DFT-LDA gives MoSeTe in P6₃mc, no. 186 a computed band gap of 0.6 eV. r2SCAN meta-GGA predicts that the (11-20) surface of Hg₂S₄SeZn₃ in R3m, no. 160 (5.9 Å thick layer) has a computed band gap of 2.1 eV. DFT (PBEsol) predicts that the (0001) surface of hcp Fe in P63/mmc (15.4 Å film) (remark: doubtful) has a computed band gap of 0.0 eV. In the lab, bulk Fe (phase not stated) shows a band gap of 0 eV (a metal, no gap). PBE+D3 predicts that CuAgZn4In2Se8 in Amm2 has a computed band gap of 0.3 eV. HSE06 hybrid DFT gives a freestanding sheet of SSeSn in Cm, no. 8 (2 monolayers) a computed band gap of 1.5 eV. In the lab, SSeSn (alloy, P-3m1) shows a band gap of 1.59 eV (nanostructure, diffuse reflectance). HSEsol predicts that a (100)-oriented slab of AlF₄K (film thickness ~7 Å, plane indexed on the ordered lattice, Br replacing the outermost F atoms) has a computed band gap of 5.7 eV. LDA (VWN) gives Mn2FeCoNi12 in I4/mmm a computed band gap of 0.0 eV. HSE06@PBE predicts that the (11-20) surface of ferroelectric LiNbO₃ (7.8 Å thick layer) has a computed band gap of 4.9 eV. Experiment gives bulk LiNbO3 (R3c) an optical gap of 3.8 eV (single crystal, approximate, absorption edge at 330 nm). PBE+D3 predicts that BiSbTe₃ in C2/m, no. 12 (remark: doubtful: the gap is so narrow that the bands may be crossed or inverted) has a computed band gap of 0.1 eV. HSE06@PBE gives Lu2O3 in R-3c a computed band gap of 6.2 eV. Measurements on Lu2O3 (Ia-3) find a band gap of 5.5 eV (optical edge). HSE06@PBE gives a (001)-oriented slab of HfO₄Zr (~8 Å thick ({101} of the parent tetragonal lattice), outermost O replaced by Se) a computed band gap of 2.6 eV. HSE06@PBE predicts that the (11-20) surface of C₂PbSi in P6₃mc, no. 186 (6.8 Å thick layer) has a computed band gap of 0.9 eV. DFT (PBEsol) predicts that La2Zn6Sn3 in P-62m has a computed band gap of 0.0 eV. r2SCAN meta-GGA predicts that Pd4Te3S5 in R3 has a computed band gap of 0.0 eV. DFT (PBE) gives AlAsGa₂Sb₂ in P3m1, no. 156 a computed band gap of 0.0 eV. rev-vdW-DF2 predicts that S₂Se₂SnZr in Pm, no. 6 has a computed band gap of 0.0 eV. PBE0@PBE predicts that F₃Y in P-3m1, no. 164 has a computed band gap of 10.7 eV. HSE06@PBE predicts that AlGaInSb₃ in Imm2, no. 44 has a computed band gap of 0.8 eV. HSE03 gives GeN₈Si₂Sn₃ in Pm, no. 6 a computed band gap of 2.5 eV. HSE06@PBE gives the (10-10) surface of CdMgSe₂ in P6₃mc, no. 186 (11.2 Å thick layer) a computed band gap of 2.0 eV. HSE06@PBE predicts that the (010) surface of α′-Ga₂S₃ in Cc, no. 9 (6.4 Å thick layer) has a computed band gap of 3.1 eV. Measurements on bulk Ga2S3 (Cc) find a band gap of 2.8 eV. HSE06+D3(BJ) gives the (11-20) surface of CdS₂Zn in P3m1, no. 156 (5.9 Å thick layer) a computed band gap of 3.4 eV. DFT (PBEsol) gives HgSn₃ in P6₃/mmc, no. 194 a computed band gap of 0.0 eV. HSE06 hybrid DFT gives a sheet of Sb2Te3 in R-3m (1 layer) a computed band gap of 1.0 eV. In the lab, bulk Sb2Te3 (R-3m) shows a band gap of 0.3 eV (300 K).